Computed values

chalcopyrite CuAlS2, at a pressure of 4 GPa by DFT (PBEsol) (remark: without LO-TO splitting) -> highest Γ-point phonon frequency 462 cm-1 [experimental value: CuAlS2 (I-42d) at ambient pressure: highest zone-centre phonon = 446 cm⁻¹ (single crystal, 300 K, Raman scattering)]
B2 PdIn, uniaxial strain ε = +0.75% along [111] by DFT (PBEsol) (remark: without LO-TO splitting) -> highest Γ-point phonon frequency 147 cm-1